Simulation summary

Crystal & Symmetry & Case & Functional & Remark & Result & experiment \\
\hline
NiSiP2 & C2 & - & PBEsol & - & cell volume per atom 16.5 Å^3/atom & - \\
romarchite (stannous oxide) & - & - & LDA & - & electronic density of states near the Fermi level (within about 0.4 eV) 0.072 states/eV per atom & - \\
CsMgAgS2 & Cmme & under biaxial strain of -3% in the (010) plane & PET-OMAD-S+D3(BJ) (machine-learned potential) & - & lowest optical-branch frequency at the BZ center (negative for an imaginary mode) 15.57 cm⁻¹ & - \\
InGaS2Se & Cm & - & WC & - & calculated band gap 0.30 eV & - \\
K2AcAlSe4 & P2/m & - & PBEsol & - & cell volume per atom 28.9 Å^3/atom & - \\
Mg2NiAg & P4/mmm & - & PBEsol & - & cell volume per atom 15.7 Å^3/atom & - \\
LiRuAs2O6 & R3 & - & PBEsol & not the ground state & E_f -1.18 eV per atom & - \\
BaMgAu2Al2 & P-3m1 & - & AM05 & - & E_f -0.56 eV per atom & - \\
Sn2Pb3S2Te3 & Cm & - & r²SCAN & - & E_f -0.46 eV per atom & - \\
Sc3Co6In2Ga & C2/m & - & r²SCAN & - & E_f -0.16 eV per atom & - \\
KCaClBr2 & Cmcm & - & evGW@r2SCAN & - & calculated band gap 8.41 eV & - \\
TiGeO4 & Cmmm & P = 10 GPa & r²SCAN & without LO-TO splitting & maximum zone-center phonon frequency (no LO-TO splitting) 874 cm⁻¹ & - \\
ZrVSb & I4/mmm & - & HSE06 & - & K_0 142 GPa & - \\
LiAgGa2Te4 & I-4 & uniaxial [110] strain of +3.6% & PET-OMat-S (machine-learned potential) & - & strain energy per atom 4.425 meV atom⁻¹; uniaxial stress (tension positive) 1.219 GPa & - \\
LaFBr2 & P63/mmc & ε = +1.5% along [11-20], all other strain components zero & PET-MAD-S 1.6+D3(BJ) (machine-learned potential) & without LO-TO splitting & maximum zone-center phonon frequency (no LO-TO splitting) 295 cm⁻¹ & - \\
LaAuGa6 & P4/mmm & under biaxial strain of +1% in the (100) plane & r2SCAN-L & - & cell volume per atom 20.1 Å^3/atom & - \\
CrTiSi3C5 & P3m1 & under biaxial strain of +1% in the (0001) plane & LDA & - & cell volume per atom 11.0 Å^3/atom & - \\
Pb3SnSe4 & R-3m & under biaxial strain of -1% in the (0001) plane & PBEsol & without LO-TO splitting & maximum zone-center phonon frequency (no LO-TO splitting) 158 cm⁻¹ & - \\
TaWV2C4 & P3m1 & - & HSE06 & - & electronic density of states near the Fermi level (within about 0.2 eV) 0.582 states/eV per atom & - \\
chalcopyrite cadmium tin diarsenide & I-42d & - & MACE-MPA-0+D3(BJ) (machine-learned potential) & - & cell volume per atom 28.3 Å^3/atom & - \\
calcium fluorotitanate & Fm-3m & ε = +2% along [110], all other strain components zero & N12 & - & calculated band gap 4.57 eV & - \\
V4Se5S3 & Cm & - & rVV10 & - & E_f -0.76 eV per atom & - \\
TaNb3Mo4 & Pmmm & - & r2SCAN+SOC & - & E_f -0.15 eV per atom & - \\
MgLaCuP2 & P3m1 & under biaxial strain of -2.4% in the (11-20) plane & PBEsol & - & strain energy per atom 12.26 meV atom⁻¹; average in-plane stress (σ_xx + σ_yy)/2 (tensile > 0) -4.223 GPa & - \\
CuMn2InS4 & I-42m & - & PBEsol+U & - & conduction-band effective mass 0.24 m0 & - \\
KSnAs & P3m1 & - & r²SCAN & - & ρ 4.043 g/cm^3; mean nearest-neighbour (NN) spacing 2.918 angstrom; length of lattice vector a 4.131 angstrom; lattice parameter c 6.469 angstrom; average K-site bond length (3 nearest neighbors) 3.296 angstrom & - \\
Sr5Se4Te & Immm & +1.2% uniaxial strain along [001] & PBEsol & - & lowest optical-branch frequency at the BZ center (negative for an imaginary mode) 55.51 cm⁻¹; mean clamped-ion dielectric constant 5.572; orientationally averaged refractive index in the long-wavelength limit 2.361 & - \\
Mg3Hg3S4Se2 & P4mm & - & r²SCAN & - & ρ 6.484 g/cm^3; mean nearest-neighbour (NN) spacing 2.675 angstrom; length of lattice vector a 3.828 angstrom; lattice parameter c 16.80 angstrom; average Hg-site bond length (6 nearest neighbors) 2.760 angstrom & - \\
ε-tantalum mononitride & P-62m & P = 8 GPa & PET-MAD-S 1.6 (machine-learned potential) & - & lowest optical-branch frequency at the BZ center (negative for an imaginary mode) 165.9 cm⁻¹ & - \\
Ni3AuIn8 & Pm-3m & - & vdW-DF-cx & - & cell volume per atom 20.5 Å^3/atom & - \\
dicalcium cuprate & Immm & - & r²SCAN & - & cell volume per atom 12.5 Å^3/atom & volume 12.56 Å³/atom (diffraction) \\
ZrTiZn & I4mm & - & PBEsol & - & Debye characteristic temperature from elastic data 323.1 K & - \\